With DFT-LDA, we obtain for CdCl8Li6 in No. 225 a formation energy of -1.87 eV/atom.
Calculations on CrMnP2S6 in No. 5 ((001)-plane biaxial strain: +1%) with DFT-LDA (remark: doubtful: the average over energy may be far from the value at the Fermi level itself, and can even change the other way) yield an average DOS within approximately ±0.2 eV of the Fermi level of 0.227 states/eV per atom and a spin polarization around the Fermi energy of -87.44 %.
Calculations on ordered Sn0.25Si0.75 in No. 115 ((001)-plane biaxial strain: -3%) with PBE0 yield a computed band gap of 1.18 eV.
Calculations on Mg2Hg3Te5 in Imm2 (+2.25% shear strain between [100] and [010]) with GGA-PBEsol yield a direction-averaged hole mass mh (harmonic mean) of 0.096 m_e, a total energy per atom referenced to zero strain of 0.413 meV atom⁻¹ and a shear stress σs of 0.172 GPa.
With rSCAN, we obtain for N2TiW in No. 25 a volume of 9.8 A^3/atom.
Calculations on IrPtSi in No. 216 with GGA-PBEsol yield a volume of 14.8 A^3/atom.
With GGA-PBE, we obtain for ordered Hf0.5Zr0.5O2 in No. 7 an a-axis lattice constant of 5.175 Å, a lattice parameter b of 5.227 Å, a c of 5.365 Å, a density of 7.747 g/cm3, a mean nearest-neighbor separation of 2.090 Å and a β angle of the conventional unit cell of 99.66 deg.
Calculations on germanium difluoride in No. 62 (+1.5% biaxial strain parallel to (001), zero out-of-plane strain) with revPBE+D3(BJ) (remark: doubtful) yield a direction-averaged hole mass mh (harmonic mean) of 5.491 m_e.
Calculations on C2KLaO6 in No. 8 (+3% biaxial strain parallel to (001), zero out-of-plane strain) with HSE06@PBE (remark: doubtful) yield a computed direct band gap of 7.894 eV.
With GGA-PBE, we obtain for GeSn2N4 in Pm (at 6 GPa) a computed direct band gap of 0.653 eV.
Calculations on AsN3Sc4 in No. 8 with GGA-PBEsol yield a minimum optical phonon frequency ω_min at the Γ point (imaginary modes negative) of 102.5 1/cm.
With HSE06+D3(BJ)-ATM, we obtain for BiLiS3 in No. 167 a computed band gap of 0.00 eV.
Calculations on C15 SrPd2 in Fd-3m (on the lattice of SrRh2) with RPBE yield a minimum optical phonon frequency ω_min at the Γ point (imaginary modes negative) of 84.27 1/cm.
With PET-MAD-S 1.6 (machine-learned potential), we obtain for W2MoO9 in Cmmm a Voigt–Reuss–Hill shear modulus of 110.7 GPa and a Hill-averaged Young's modulus of 272.0 GPa.
With GGA-PBE, we obtain for CoNi3Pt8 in Pm-3m a formation energy of 0.21 eV/atom.
With GGA-PBEsol, we obtain for AlInN4Sc2 in No. 47 (+1.5% biaxial strain parallel to (001), zero out-of-plane strain) a direction-averaged hole mass mh (harmonic mean) of 0.309 m_e, a total energy per atom referenced to zero strain of 7.328 meV atom⁻¹ and an average of the two in-plane principal stresses (tension taken as positive) of 7.315 GPa.
With GGA-PBE, we obtain for ordered Ga0.75In0.25P in No. 8 a computed direct band gap of 0.915 eV.
Calculations on GeSc2Sb2Te7 in P3m1 with DFT-LDA (remark: doubtful: the gap is so narrow that the bands may be inverted) yield a direction-averaged hole mass mh (harmonic mean) of 0.206 m_e.
Calculations on zinc-blende silicon carbide with GFN1-xTB (tight binding) yield a relative energy E_rel (reference: R3m structure) of -13.20 meV atom⁻¹.
Calculations on rock-salt ZnO in Fm-3m (+4.5% biaxial strain in the (001) plane) with GGA-PBE yield a volume of 10.6 A^3/atom. Measurements on unstrained ZnO (P63mc) find a volume of 11.90 Å³/atom (293 K, diffraction).
Calculations on sodium thioarsenate in No. 114 with SevenNet-l3i5 (machine-learned potential) yield a volume of 23.1 A^3/atom.
Calculations on AgAs2CuMn2 in No. 25 with DFT-LDA (remark: doubtful: it includes the strain energy of another functional's geometry) yield a formation energy of 0.17 eV/atom.
With GGA-PBEsol, we obtain for AsIn5NP3 in No. 1 (Cm ordering) a computed band gap of 0.00 eV.
Calculations on Au3Pd2Pt2Rh in No. 10 ((001)-plane biaxial strain: -3%) with PET-OMat-S (machine-learned potential) yield a total energy per atom referenced to zero strain of 26.29 meV atom⁻¹ and an average of the two in-plane principal stresses (tension taken as positive) of -9.377 GPa.